DFT results

With r²SCAN+U+rVV10, we obtain for AgVCl5 (C2/c) a local magnetic moment on V of 0.91 μ_B.
With r²SCAN, we obtain for GdCu2ScO2Se2 (P4mm) an electron effective mass m* of 1.30 m_0.
With r²SCAN, we obtain for CaCuSi₃ (I4mm) a V/N of 16.8 Å3/atom.
With r²SCAN, we obtain for AuInNb₄ (Cmmm) an E_form of -0.15 eV/atom.
Calculations on Cs₃Fe₂S₄ (Pnma) with HSE yield a calculated smallest direct gap of 2.75 eV.
Calculations on Au₂GeMg₈ (Immm) with r²SCAN yield an Au 5d orbital occupancy per atom of 9.8, an Au 5d-band center vs. EF (occupied states) of -5.28 eV, a Ge 4s orbital occupancy per atom of 1.8, a Ge 4s-band center vs. EF (occupied states) of -8.65 eV, a Ge 4p orbital occupancy per atom of 4.4 and a Ge 4p-band center vs. EF (occupied states) of -2.92 eV.
With r²SCAN, we obtain for Al₅₁Ca₄Cr₇ (P-3m1) a net magnetization of 0.00 Bohr magnetons per atom.
With r²SCAN, we obtain for GeP₃Se₄Y₈ (R-3m) a V/N of 23.8 Å3/atom.
With r²SCAN+U, we obtain for CoO₅PaSr (C2/c) an electric field gradient Vzz at Sr of 13.2 ×10²¹ V/m², a strontium electric field gradient (EFG) asymmetry parameter of 0.37, a modulus of the strontium nuclear quadrupole coupling e²Qq/h of 97.4 MHz, a highest NQR transition frequency for Sr of 16.1 MHz, an electric field gradient Vzz at Co of 15.2 ×10²¹ V/m² and a cobalt electric field gradient (EFG) asymmetry parameter of 0.60.
With r²SCAN+rVV10, we obtain for I₈KRbTl₂ (I-4) a Tl 6p orbital occupancy per atom of 1.5, an I 5p orbital occupancy per atom of 5.3 and a centroid of the occupied I 5p PDOS (E_VBM = 0) of -1.17 eV.
As measured, InO3Y (P63cm) has a band gap of 3.8 eV (powder, diffuse reflectance edge). Calculations on hexagonal InO₃Y (P6₃cm) with r²SCAN + SOC yield a r2SCAN band gap with spin-orbit coupling of 2.64 eV.
With r²SCAN, we obtain for B₈Nd₂O₁₅ (P2/c) a 46 component of the elastic stiffness tensor in Voigt notation of 17.7 GPa.